{"formula": "CaZn2O3", "sg": "I4/mmm", "xc": "SCAN", "remark": "doubtful: it includes the strain energy of another functional's geometry", "ΔH_f [eV/atom]": -2.1}
{"formula": "Mo3NbN4", "sg": "P4/mmm", "xc": "r²SCAN", "calculated density [g/cm³]": 8.837, "mean NN distance [Å]": 2.156, "lattice constant a [Å]": 3.076, "lattice parameter c [Å]": 8.674, "average Mo-site bond length (6 nearest neighbors) [Å]": 2.170}
{"formula": "bct Sn", "sg": "I4/mmm", "xc": "GGA-PBE", "electronic DOS in a window of about ±0.2 eV centered on the Fermi energy [states/eV per atom]": 0.536, "⟨v_F⟩ [10⁵ m/s]": 15.00, "Hill shear modulus [GPa]": 7.19, "aggregate Young's modulus Y (VRH) [GPa]": 20.50, "single-crystal elastic constant C11 [GPa]": 58.35, "single-crystal elastic constant C12 [GPa]": 42.81, "measured": "Sn (I41/amd): shear modulus = 17.2 GPa, Young's modulus = 53.94 GPa (polycrystal, 298 K)"}
{"formula": "ordered Mg0.5Zn0.5O", "sg": "R-3m", "case": "+0.8% uniaxial strain along [1-100]", "xc": "rigid-ion Morse (force field)", "remark": "without LO-TO splitting", "highest Γ-point phonon frequency [cm-1]": 703}
{"formula": "InAlO3", "sg": "R3m", "case": "-2.4% biaxial strain in the (0001) plane", "xc": "PW91", "theoretical bandgap energy [eV]": 2.2}
{"formula": "TiAl2", "sg": "Cmcm", "xc": "PET-OMAD-S (machine-learned potential)", "mean atomic volume [Å3/atom]": 16, "measured": "TiAl2 (Cmmm): volume = 16.09 Å³/atom (diffraction)"}
{"formula": "alpha-Ti", "sg": "P63/mmc", "case": "-1.6% biaxial strain in the (0001) plane", "xc": "AM05", "mean atomic volume [Å3/atom]": 16, "measured": "unstrained Ti (P63/mmc): volume = 17.66 Å³/atom (diffraction)"}
{"formula": "wurtzite BP", "case": "+2% uniaxial strain along [0001]", "xc": "GGA-PBEsol", "Hill shear modulus [GPa]": 160.1, "aggregate Young's modulus Y (VRH) [GPa]": 359.1, "single-crystal elastic constant C11 [GPa]": 404.8, "single-crystal elastic constant C12 [GPa]": 58.91, "single-crystal elastic constant C13 [GPa]": 19.10, "measured": "unstrained BP (F-43m): shear modulus = 136 GPa, Young's modulus = 324 GPa"}
{"formula": "cubic perovskite KMgF3", "case": "at 3 GPa", "xc": "PW91", "theoretical bandgap energy [eV]": 7.6}
{"formula": "RuAl", "sg": "P-6m2", "xc": "GGA-PBEsol", "electrical resistivity at 300 K [μΩ cm]": 6, "measured": "RuAl (Pm-3m): resistivity = 14.3 μΩ cm (polycrystal, 300 K, van der Pauw)"}
{"formula": "RbLaO2", "sg": "R-3m", "xc": "HSE06@PBE", "theoretical minimum direct band gap [eV]": 4.930}
{"formula": "1T-SnS2", "xc": "MACE-MPA-0+D3(BJ) (machine-learned potential)", "mean atomic volume [Å3/atom]": 22}